Simulation summary

crystal & space group & case & expt. & method & result \\
\hline
nickel chromium oxide Ni$_2$CrO$_5$ & I4$_1$/amd, #141 & - & - & r²SCAN+U & mass density 4.47 g/cc; signed distance to the hull of all other phases (positive above) 73 meV per atom \\
titanium oxide TiO$_2$ & Pnma, #62 & - & TiO2 (P42/mnm): volume = 10.39 Å³/atom (diffraction) & r2SCAN meta-GGA & volume 16.4 Å3/atom \\
Mo1 S2 Se2 Ti1 & P3m1, #156 & - & - & r²SCAN+rVV10 & ΔE$_f$ -1.12 eV atom⁻¹ \\
potassium silver molybdenum sulfide K$_8$Ag$_2$MoS$_8$ & Cc, #9 & - & - & r2SCAN meta-GGA & volume 33.3 Å3/atom \\
tantalum molybdenum chromium carbide TaMoCrC & P4/nmm, #129 & - & - & r2SCAN meta-GGA & ΔE$_f$ -0.30 eV atom⁻¹ \\
AlSbSiO6 & P42nm & - & - & r2SCAN meta-GGA & ΔE$_f$ -2.48 eV atom⁻¹ \\
hafnium molybdenum oxide Hf$_2$MoO$_7$ & P$\bar{1}$, #2 & - & - & r²SCAN+rVV10 & mass density 7.70 g/cc; signed distance to the hull of all other phases (positive above) 43 meV per atom; cohesive energy E$_c$ 7.05 eV atom⁻¹ \\
copper cadmium aluminum telluride CuCdAlTe$_3$ & P222, #16 & no spin & - & r²SCAN+rVV10 & mass density 5.53 g/cc; cohesive energy E$_c$ 3.21 eV atom⁻¹ \\